crystal	space group	functional	remark	mean atomic volume [Å³ per atom]	lab value
Ba3W2O9	R-3c	hybrid DFT (HSE06)	-	15.0	volume 14.80 Å³/atom (diffraction)
Y2Mn2ReNiSi4	I-4	hybrid DFT (HSE06)	-	16.7	-
CdZn5Se4Te2	P31m	Stillinger-Weber (force field)	-	25.5	-
Y2PtGa2	C2/m	DFT (PBEsol)	-	20.8	-
Sn2Cd2PbSeTe4	Cmmm	DFT (r2SCAN)	-	30.3	-
Mg2SbAsSe6	R3	PET-OMAD-S+D3(BJ) (machine-learned potential)	-	23.2	-
Ag2SnSSe2	Cmc21	DFT (r2SCAN)	-	26.6	-
ordered Ba0.5Sr0.5Al2S2Se2	C222	DFT (PBEsol)	-	25.6	-
ordered RbI1.75Cl0.25	Amm2	hybrid DFT (HSE06)	-	54.1	-
PtSeS	P2/m	rev-vdW-DF2	-	20.5	-
Pt5Ag	Cmmm	DFT (r2SCAN)	-	15.5	-
Cu2AgIn2Sn	P-4m2	DFT (PBEsol)	-	19.6	-
Mn8CN	Fm-3m	DFT (r2SCAN)	-	12.9	-
ordered Ga0.6Al0.4As0.6Sb0.4	Cm	r2SCAN+rVV10	-	24.9	-
BaEr2NiO5	Immm	rigid-ion Morse (force field)	-	13.7	volume 13.54 Å³/atom (diffraction)
MgSnGe2O6	R3	rVV10	-	13.4	-
AgSi2Bi3	Cc	DFT (PBEsol)	-	31.2	-
ordered LiGaSTe0.25Se0.75	P1	DFT (r2SCAN)	-	22.3	-
Lu4Te3S3O	C2	MACE-MPA-0 (machine-learned potential)	-	24.2	-
KPb2C2O6F	P63/mmc	rVV10	-	14.4	volume 14.12 Å³/atom (296 K, diffraction)
Rh2In9	P21/c	PET-OMAD-S (machine-learned potential)	-	21.4	-
RbBeCl3	Cmc21	hybrid DFT (HSE06)	-	28.7	-
La2C2N4ClF	Pm	DFT (PBEsol)	-	14.9	-
Co2NiRu5Ge2Si6	P1	DFT (PBEsol)	-	12.5	-
Ti2MnFe	Fm-3m	DFT (r2SCAN)	doubtful	13.0	-
ordered Cs0.5K0.5S	P-62m	DFT (r2SCAN)	-	35.8	-
ZrS3	P21/m	HSE06+D3	-	21.1	-
Nb8Fe	Fmmm	DFT (PBEsol)	-	16.6	-
SnPb2O4	P1	DFT (LDA)	-	16.7	-
MgSc2In	Pmmm	DFT (PBEsol)	-	22.0	-
RuCo2Al3	P4/mmm	MACE-MPA-0 (machine-learned potential)	-	12.3	-
Al6PSb5	Pmm2	MACE-MPA-0+D3(BJ) (machine-learned potential)	-	27.2	-